crystal	symmetry	functional	remark	result	measured
orthorhombic strontium metavanadate	Pnma	r2SCAN meta-GGA	-	lattice contribution to the thermal conductivity at 300 K, maximized over direction (Boltzmann equation, r2SCAN functional) 6.58 W/m·K	-
hexagonal Ni5Lu(11-21)	P6/mmm	r2SCAN meta-GGA	-	specific surface energy 2.13 J m⁻²	-
orthorhombic Ti3GeO8	Amm2	r2SCAN meta-GGA	-	electronic part of the relative permittivity (ε_el) 6.07; frequency of the lowest Γ-point optical mode 106 cm⁻¹; highest phonon frequency at Γ with the non-analytical term correction 837 cm⁻¹; mean polar phonon frequency 160 cm⁻¹	-
orthorhombic lanthanum tritelluride	Cmcm	r2SCAN meta-GGA	-	calculated energy band gap 0.00 eV	band gap = 0 eV (a metal, no gap)
orthorhombic CoMnB3	Cmcm	r2SCAN meta-GGA	-	bulk modulus B_0 247 GPa	-
Cu2O3	R-3c	Boltzmann equation in r2SCAN+U	-	wave-like tunneling fraction of the lattice thermal conductivity at 300 K from the Boltzmann transport equation with r2SCAN+U 1.00 %; mean relative phonon linewidth at 300 K (r2SCAN+U) 0.8 %	-
monoclinic Ti5CaSr2Ba2O15	Pm	r2SCAN, harmonic	-	min. optical phonon freq. at Γ (DFT-r2SCAN, neg. if imag.) 45 cm⁻¹; highest optical phonon frequency at the Gamma point calculated with r2SCAN without LO/TO splitting 813 cm⁻¹; minimum r2SCAN phonon frequency at cell-doubling zone-boundary points (negative if imaginary) 39 cm⁻¹; largest imaginary phonon frequency (r2SCAN, given as negative, 0 if none) 0 cm⁻¹; upper limit of the r2SCAN phonon spectrum 830 cm⁻¹; average phonon frequency (r2SCAN) 322 cm⁻¹	-
KBa4Bi3O	I4/mcm	r2SCANh	without LO-TO splitting	top zone-centre optical mode 293 cm⁻¹	-
Zr10C9	C2/c	r2SCAN meta-GGA	-	total magnetic moment per atom 0.00 μ_B/atom	-
Gd3AlO6	P-1	HSE06, on the structure from r2SCAN	-	ε_∞ (HSE06) 3.86	-
tetragonal CoFe4V(213)	P4/mmm	r2SCAN meta-GGA	-	WF 4.12 eV	-
tetragonal V8O	P4_2/mnm	Boltzmann equation in r2SCAN	without scattering by electrons; metallic, and in good metals electrons carry most of the heat; the lattice part leaves out scattering by electrons, so may be too high	ratio of largest to smallest principal lattice thermal conductivity at 300 K from the phonon Boltzmann equation at the r²SCAN level 1.97; smallest principal value of the lattice thermal conductivity tensor at 300 K from the Boltzmann transport equation with r²SCAN 29.22 W/m·K; avg. lattice thermal conductivity (LTC) at 300 K with the r2SCAN meta-GGA 38.68 W/m·K	-